Compound  Space group  System  Theory  Result  measured
Pb2ScSbO6  P4/mmm, No. 123  -  PBE  elastic constant C13 86.41 GPa; elastic constant C33 255.5 GPa; elastic constant C44 76.23 GPa; Poisson's ratio (Hill average) 0.267; longitudinal speed of sound in a polycrystal 5.473 km/s; transverse speed of sound in a polycrystal 3.086 km/s  -
Al3P2As  P3m1  -  PBEsol  elastic constant C13 43.67 GPa; elastic constant C33 157.6 GPa; elastic constant C44 38.37 GPa; Poisson's ratio (Hill average) 0.273; Vickers hardness (empirical estimate) 6.589 GPa; longitudinal speed of sound in a polycrystal 7.024 km/s  -
In4P3As  I-42m, No. 121  -  PBEsol  elastic constant C13 50.31 GPa; elastic constant C33 90.37 GPa; elastic constant C44 41.20 GPa; Poisson's ratio (Hill average) 0.291; Vickers hardness (empirical estimate) 4.652 GPa; longitudinal speed of sound in a polycrystal 4.580 km/s  -
TiTaC2  P4/mmm  -  PBE  elastic constant C13 113.5 GPa; elastic constant C33 651.1 GPa; elastic constant C44 194.0 GPa; Poisson's ratio (Hill average) 0.200; longitudinal speed of sound in a polycrystal 7.709 km/s; transverse speed of sound in a polycrystal 4.719 km/s  -
WO2  P63/mmc  -  PBE+D3(BJ)  elastic constant C13 10.13 GPa; elastic constant C33 58.50 GPa; elastic constant C44 10.48 GPa; Poisson's ratio (Hill average) 0.264  -
niobium(IV) sulfide  P-3m1, No. 164  -  GFN1-xTB (tight binding)  elastic constant C13 53.82 GPa; elastic constant C33 211.7 GPa; elastic constant C44 19.44 GPa; Poisson's ratio (Hill average) 0.324  -
GeSi4C5  P3m1, No. 156  -  GFN1-xTB (tight binding)  elastic constant C13 82.22 GPa; elastic constant C33 431.6 GPa; elastic constant C44 110.2 GPa  -
lithium indium disulfide  P3m1, No. 156  -  LDA  elastic constant C13 23.61 GPa; elastic constant C33 59.78 GPa; elastic constant C44 11.27 GPa; Poisson's ratio (Hill average) 0.334; longitudinal speed of sound in a polycrystal 4.191 km/s; transverse speed of sound in a polycrystal 2.094 km/s  -
Ga4Al2P3As3  P3m1  -  PBE  elastic constant C13 29.66 GPa; elastic constant C33 156.1 GPa; elastic constant C44 35.83 GPa; Poisson's ratio (Hill average) 0.242; Vickers hardness (empirical estimate) 6.631 GPa; longitudinal speed of sound in a polycrystal 5.645 km/s  -
MoZrC2  P4/mmm, No. 123  -  r2SCAN  elastic constant C13 120.0 GPa; elastic constant C33 619.0 GPa; elastic constant C44 171.3 GPa; Poisson's ratio (Hill average) 0.227; longitudinal speed of sound in a polycrystal 8.350 km/s; transverse speed of sound in a polycrystal 4.961 km/s  -
AlMo2Ir  P4/mmm, No. 123  -  PBEsol  elastic constant C13 195.7 GPa; elastic constant C33 282.8 GPa; elastic constant C44 168.9 GPa; Drude plasma energy (mean over directions) 3.746 eV; Drude plasma energy (in the basal plane) 4.335 eV; Drude plasma energy (along c) 2.126 eV  -
HfGeN2  P4/mmm, No. 123  -  PBE  elastic constant C13 108.3 GPa; elastic constant C33 360.8 GPa; elastic constant C44 55.57 GPa; Poisson's ratio (Hill average) 0.307; longitudinal speed of sound in a polycrystal 5.573 km/s; transverse speed of sound in a polycrystal 2.941 km/s  -
Lu2ScAlO6  P-6m2  -  PBEsol  elastic constant C13 130.2 GPa; elastic constant C33 263.5 GPa; elastic constant C44 100.4 GPa; Poisson's ratio (Hill average) 0.306; longitudinal speed of sound in a polycrystal 6.335 km/s; transverse speed of sound in a polycrystal 3.351 km/s  -
AlB2-type scandium diboride  -  -  r2SCAN  elastic constant C13 66.02 GPa; elastic constant C33 394.0 GPa; elastic constant C44 188.2 GPa; Poisson's ratio (Hill average) 0.116; longitudinal speed of sound in a polycrystal 11.30 km/s; transverse speed of sound in a polycrystal 7.451 km/s  -
Sc3GaZn2O8  R-3m, No. 166  -  PBEsol  elastic constant C13 103.0 GPa; elastic constant C33 277.1 GPa; elastic constant C44 62.37 GPa; Poisson's ratio (Hill average) 0.307; longitudinal speed of sound in a polycrystal 7.401 km/s; transverse speed of sound in a polycrystal 3.903 km/s  -
PbSnTi2O6  P4/mmm  -  PBEsol  elastic constant C13 126.7 GPa; elastic constant C33 319.1 GPa; elastic constant C44 95.12 GPa; Poisson's ratio (Hill average) 0.285; longitudinal speed of sound in a polycrystal 6.652 km/s; transverse speed of sound in a polycrystal 3.646 km/s  -
MgBaK2P2O8  P-3m1, No. 164  -  PBEsol  elastic constant C13 30.77 GPa; elastic constant C33 154.2 GPa; elastic constant C44 38.94 GPa; Poisson's ratio (Hill average) 0.249; longitudinal speed of sound in a polycrystal 6.143 km/s; transverse speed of sound in a polycrystal 3.552 km/s  -
AlGaScN3  P3m1, No. 156  -  PBE  elastic constant C13 81.73 GPa; elastic constant C33 480.5 GPa; elastic constant C44 106.0 GPa; Poisson's ratio (Hill average) 0.250; longitudinal speed of sound in a polycrystal 8.690 km/s; transverse speed of sound in a polycrystal 5.018 km/s  -
Mg4PI5  P-62m, No. 189  -  PBE  elastic constant C13 11.49 GPa; elastic constant C33 45.87 GPa; elastic constant C44 13.47 GPa; Poisson's ratio (Hill average) 0.340  -
copper monoxide  P63mc, No. 186  -  PBEsol  elastic constant C13 143.8 GPa; elastic constant C33 278.7 GPa; elastic constant C44 18.23 GPa; Poisson's ratio (Hill average) 0.437; longitudinal speed of sound in a polycrystal 5.431 km/s; transverse speed of sound in a polycrystal 1.814 km/s  CuO (C2/c): Poisson's ratio = 0.31 (polycrystal, measured elastic data extrapolated to full density)
Zn3Pd  P-6m2, No. 187  -  PBEsol  elastic constant C13 89.17 GPa; elastic constant C33 194.1 GPa; elastic constant C44 46.23 GPa; Poisson's ratio (Hill average) 0.347; longitudinal speed of sound in a polycrystal 4.317 km/s; transverse speed of sound in a polycrystal 2.087 km/s  -
GaSc2N3  P-3m1, No. 164  -  PBE  elastic constant C13 91.12 GPa; elastic constant C33 410.5 GPa; elastic constant C44 85.97 GPa; Poisson's ratio (Hill average) 0.280; longitudinal speed of sound in a polycrystal 8.156 km/s; transverse speed of sound in a polycrystal 4.507 km/s  -
Mg2CdSeTe2  P3m1, No. 156  -  PBEsol  elastic constant C13 28.01 GPa; elastic constant C33 64.92 GPa; elastic constant C44 11.83 GPa; Poisson's ratio (Hill average) 0.351; longitudinal speed of sound in a polycrystal 3.655 km/s; transverse speed of sound in a polycrystal 1.751 km/s  -
Al3PAs2  I-4m2, No. 119  lattice parameters set to Ga3PAs2 values  LDA  elastic constant C13 61.36 GPa; elastic constant C33 121.3 GPa; elastic constant C44 58.28 GPa; Poisson's ratio (Hill average) 0.267; longitudinal speed of sound in a polycrystal 6.463 km/s; transverse speed of sound in a polycrystal 3.642 km/s  -